{"compound": "rhombohedral Fe3AlC", "space_group": "R-3m", "method": "DFT-r2SCAN", "maximum magnetic moment on an individual atom [Bohr magnetons]": 2.13, "net magnetization [T]": 0.00, "abs((N_↑ − N_↓)/(N_↑ + N_↓)) at EF [%]": 0.00, "magnetic energy difference ΔE = E_other − EFM (lowest-energy other order) [meV per magnetic atom]": -82}
{"compound": "hexagonal PaSc3", "space_group": "P63/mmc", "system": "no spin", "method": "DFT-r2SCAN", "volume [Å^3/atom]": 24.7}
{"compound": "monoclinic TlTaO3", "space_group": "C2/m", "method": "a calculation of effective masses (r2SCAN on HSE06's structure, without spin-orbit coupling)", "VB1–VB2 splitting at the VBM [eV]": 0.23}
{"compound": "orthorhombic Cs2Pd3S4", "space_group": "Fmmm", "method": "r2SCAN+rVV10", "G [GPa]": 13, "E [GPa]": 35}
{"compound": "rhombohedral GeSe", "space_group": "R3m", "system": "(01-15) slab", "method": "r2SCAN+D4", "surface energy γ [J/m²]": 0.31}
{"compound": "trigonal Bi2SbTe2S", "space_group": "P-3m1", "method": "r2SCAN+rVV10", "density [g/cm³]": 7.18, "energy above the convex hull of competing phases [meV atom⁻¹]": 8, "atomization energy per atom [eV atom⁻¹]": 2.91, "DOS(EF) [per eV per atom]": 0.02}
{"compound": "rhombohedral U2GaAl3", "space_group": "R-3m", "method": "DFT-r2SCAN", "vF (rms) [10⁵ m/s]": 2.16, "ħω_p,a [eV]": 2.35, "plasma frequency along the b axis [eV]": 2.35, "c-axis plasma frequency [eV]": 2.31}
{"compound": "orthorhombic BaTb2O4", "space_group": "Pnma", "method": "DFT-r2SCAN", "ΔEf [eV atom⁻¹]": -3.59}
{"compound": "monoclinic La4Ga2O9", "space_group": "P21/c", "experiment": "volume = 16.34 Å³/atom (diffraction)", "method": "DFT-HSE06", "volume [Å^3/atom]": 16.3}
{"compound": "HfTa2N", "space_group": "P4/nmm", "system": "neutral N vacancy", "method": "DFT-r2SCAN", "change in total supercell magnetisation on introducing a vacancy [Bohr magnetons]": 0.00}
{"compound": "Li2CuO2", "space_group": "Immm", "method": "r2SCAN+U", "calculated minimum direct band gap [eV]": 2.35}
{"compound": "La2Zn7Ga", "space_group": "P-4m2", "method": "DFT-r2SCAN", "density [g/cm³]": 6.89, "energy above the convex hull of competing phases [meV atom⁻¹]": 14, "atomization energy per atom [eV atom⁻¹]": 2.52, "DOS(EF) [per eV per atom]": 0.53}
{"compound": "monoclinic Cd2Ge2AsP3", "space_group": "C2", "system": "C_{P}", "method": "the study of a defect (r2SCAN, against HSE06's band edges)", "ΔHf of the defect at EF = E_VBM + Eg/2 in its most favorable growth limit [eV]": 2.26, "formation energy of the defect on its preferred site (Fermi level at midgap, most favourable chemical potentials) [eV]": 2.26}
{"compound": "tetragonal SnSiSe4", "space_group": "I-4", "system": "(110) slab", "method": "DFT-r2SCAN", "surface energy γ [J/m²]": 0.37}
{"compound": "Ca3MgO4", "space_group": "Pm-3m", "system": "(100) surface", "method": "DFT-r2SCAN", "surface energy γ [J/m²]": 0.73}
{"compound": "Fe3B7O13I", "space_group": "R3c", "method": "r2SCAN, with faces that a learned potential relaxed and DFT didn't", "5 nm particle formation energy from slabs optimized with a machine learning potential rather than DFT [eV atom⁻¹]": -2.116}
{"compound": "tetragonal Hf2ZrGe2", "space_group": "P4/mbm", "system": "(211) slab", "method": "the study of adsorption in HSE06+D4 (starting from r2SCAN's structures)", "ΔE_H* (HSE06+D4) [eV]": -1.46, "HSE06-D4 adsorption energy of OH [eV]": -2.51, "difference in adsorption energies (H minus OH) at the HSE06-D4 level [eV]": 1.05}
{"compound": "ScGeTe3", "space_group": "R-3", "method": "r2SCAN+rVV10", "density [g/cm³]": 5.34, "energy above the convex hull of competing phases [meV atom⁻¹]": -25, "atomization energy per atom [eV atom⁻¹]": 3.91}
{"compound": "monoclinic C4S2F12", "space_group": "P21/c", "method": "DD-RSH-CAM", "calculated band gap [eV]": 9.08}
{"compound": "tetragonal CaPt4In6", "space_group": "I-42m", "method": "DFT-r2SCAN", "volume [Å^3/atom]": 22.2}
{"compound": "orthorhombic BaBiO(BO3)", "space_group": "Pnma", "system": "(101) slab", "method": "r2SCAN+rVV10", "surface energy γ [J/m²]": 0.46}
{"compound": "orthorhombic Ti2Sn3O10", "space_group": "Cmm2", "method": "DFT-HSE06", "calculated band gap [eV]": 3.65}
{"compound": "orthorhombic SrTiSi2O7", "space_group": "Cmcm", "method": "r2SCAN+rVV10", "K0 [GPa]": 110}
{"compound": "orthorhombic Sr3Ir", "space_group": "Cmcm", "method": "r2SCAN+rVV10", "G [GPa]": 13, "E [GPa]": 34}
{"compound": "tetragonal YPd2Si2", "space_group": "I4/mmm", "system": "(101) slab", "method": "r2SCAN+rVV10", "surface energy γ [J/m²]": 1.90}
{"compound": "mullite-type Bi2Fe2Al2O9", "system": "neutral V_{O}, O-rich", "method": "DFT-r2SCAN", "formation enthalpy [eV]": 3.88}
{"compound": "orthorhombic La3IrSn", "space_group": "Pnma", "system": "neutral V_{La}", "method": "DFT-r2SCAN", "change in total supercell magnetisation on introducing a vacancy [Bohr magnetons]": 0.00}
{"compound": "orthorhombic Mn2B3", "space_group": "Cmcm", "method": "r2SCAN+rVV10", "density [g/cm³]": 5.96, "energy above the convex hull of competing phases [meV atom⁻¹]": 39, "atomization energy per atom [eV atom⁻¹]": 5.54, "DOS(EF) [per eV per atom]": 0.32}
{"compound": "Bi7Al8W(BO3)16", "space_group": "C2", "method": "DFT-r2SCAN", "ΔEf [eV atom⁻¹]": -2.43}
{"compound": "zinc-blende CdS", "space_group": "F-43m", "experiment": "volume = 24.81 Å³/atom (diffraction)", "method": "DFT-r2SCAN", "volume [Å^3/atom]": 25.4}
{"compound": "LaWBO6", "space_group": "P21", "system": "(001) surface", "method": "DFT-r2SCAN", "surface energy γ [J/m²]": 0.68}
{"compound": "tetragonal NpGaGe2", "space_group": "P4/mmm", "method": "DFT-r2SCAN", "density [g/cm³]": 9.74, "energy above the convex hull of competing phases [meV atom⁻¹]": 19, "atomization energy per atom [eV atom⁻¹]": 4.14, "DOS(EF) [per eV per atom]": 0.65}